crystal; symmetry; system; functional; remark; result; measured
Na2BeGeP2; P3m1; -; DFT (PBEsol); -; volume per atom 19.3 Å3/atom; -
Ir2Co3PtAl2; Pmmm; -; PET-OMat-S (machine-learned potential); -; volume per atom 13.0 Å3/atom; -
Sr2Pd3CdBi4; P-4m2; -; DFT (r2SCAN); -; computed band gap Eg 0.00 eV; -
LiZrRhSi; F-43m; -; HSEsol; -; frequency of the lowest Γ-point optical mode (negative values denote imaginary frequencies) 220.2 cm^-1; -
CdSn2ZnO4; Cmmm; -; SevenNet-0 (machine-learned potential); -; E_form -0.95 eV/atom; -
Sc2Zn5Cd; Amm2; -; MACE-MPA-0 (machine-learned potential); -; "modulus of rigidity (Hill average) 25.42 GPa; modulus of elasticity (Hill average) 67.57 GPa; Poisson's ratio (Hill) 0.329; vL (polycrystal) 3.982 km s⁻¹; transverse elastic wave velocity in the polycrystal 2.009 km s⁻¹; Debye temperature derived from elastic moduli 258.6 K"; -
CaC2-type SrC2; -; -; MACE-MPA-0+D3(BJ) (machine-learned potential); -; E_form -0.04 eV/atom; formation enthalpy -84.5 kJ/mol (tetragonal, 298 K)
ZrS3; Cmcm; under 4.5 GPa pressure; HSE06+D3; -; volume per atom 19.4 Å3/atom; -
ScTiHf2Pd12; I4/mmm; -1.5% uniaxial strain along [100]; SCAN; -; near-Fermi-level density of states (DOS, window half-width ≈ 0.4 eV) 0.171 states/eV per atom; -
Sn5SSe3Te; R3m; at 3 GPa; DFT (PBEsol); -; relative change in volume ΔV/V0 -4.832 %; -
CSn4; I4_1/amd; -; DFT (r2SCAN); -; volume per atom 26.7 Å3/atom; -
RaCrS2; P4/nmm; (001) biaxial strain, ε = +1.5%; DFT (PBEsol); -; out-of-plane strain normal to (001) -0.498 %; -
Hg2SiTe4; P1; -; DFT (LDA); -; computed band gap Eg 0.35 eV; -
FeCo7; Cmmm; -; rMS-RPBEl; -; net magnetic moment μ 1.88 μB/atom; -
TaSn2; Fddd; -; SevenNet-0 (machine-learned potential); -; volume per atom 22.5 Å3/atom; volume 22.04 Å³/atom (diffraction)
KPb3; R-3m; -; PET-OMAD-S (machine-learned potential); -; bulk modulus 18 GPa; -
C4H10N4O2; P-1; under 4 GPa pressure; rVV10; doubtful: the cell isn't fully relaxed; computed Eg (direct) 4.747 eV; -
Ba3ZnSe4; R-3c; -; MS-B86bl; -; "strong-absorption onset (α = 10 μm⁻¹) 3.355 eV; reflectivity R(λ = 589 nm) 18.81 %; real part of the complex refractive index at 589 nm 2.532; extinction coefficient at 589 nm 0.000; real part of the complex refractive index at 193 nm 1.933; extinction coefficient at 193 nm 2.024"; -
Sb2Ga2SSe5; P-3m1; +1% strain applied along the [11-20] axis; vdW-DF-cx; -; near-Fermi-level density of states (DOS, window half-width ≈ 0.2 eV) 0.166 states/eV per atom; -
La4Zn4Al3In; Pm; uniaxially strained by -2.25% along [100], zero transverse strain; HISS; -; "near-Fermi-level density of states (DOS, window half-width ≈ 0.4 eV) 0.402 states/eV per atom; elastic strain energy 4.426 meV/atom; axial stress under uniaxial loading (tensile positive) -2.755 GPa"; -
C4Br4S3; P-1; (010) biaxial strain, ε = +1.5%; HSE06+D3; -; maximum first-shell Br–neighbour separation r_max 2.206 Å; -
BaAl2PbO6; R-3; -; hybrid DFT (HSE06); -; "a 5.186 Å; c lattice constant 18.96 Å; mass per unit volume 5.577 g/cm³; mean nearest-neighbour distance 2.005 Å"; -
BaCa3Sn2Sb4; C2; at 1 GPa; DFT (r2SCAN); -; volume per atom 30.7 Å3/atom; -
UIr2; Fd-3m; -; CHGNet 0.3.0 (machine-learned potential); -; volume per atom 17.6 Å3/atom; volume 17.64 Å³/atom (diffraction)
NiSe2; C2/m; (001) biaxial strain, ε = +1.2%; DFT (r2SCAN); -; volume per atom 18.1 Å3/atom; unstrained NiSe2 (Pa-3): volume 17.65 Å³/atom (diffraction)
high-pressure clinoenstatite (MgSiO3); C2/c; -; DFT (LDA); -; conduction-band effective mass 0.42 m_e; -
TaMnCu6; P4/mmm; -; rVV10; -; volume per atom 13.4 Å3/atom; -
Ba4TiRuO8; Cmmm; -1% strain applied along the [010] axis; hybrid DFT (HSE06); -; "a 5.708 Å; cell length b 13.05 Å; c lattice constant 5.705 Å; mass per unit volume 6.457 g/cm³; mean nearest-neighbour distance 2.180 Å; shortest center-to-vertex distance in the Ba coordination polyhedron 2.704 Å"; -
V2Mn3Al; Cmmm; -; DFT (PBEsol); doubtful; E_form -0.31 eV/atom; -
Gd6CoPt7; R-3; -; PBE+U; -; net magnetic moment μ 3.00 μB/atom; -
rock-salt InN; -; (001) biaxial strain, ε = -2.4%; DFT (PBEsol); -; "mass per unit volume 8.739 g/cm³; mean nearest-neighbour distance 2.269 Å; shortest center-to-vertex distance in the In coordination polyhedron 2.269 Å; maximum first-shell In–neighbour separation r_max 2.377 Å; out-of-plane strain normal to (001) 2.228 %"; unstrained InN (wurtzite, P63mc): density 6810 kg/m³, or 6.81 g/cm³ (300 K)
PbSrSc4O8; P-31m; -; DFT (LDA); -; conduction-band effective mass 1.72 m_e; -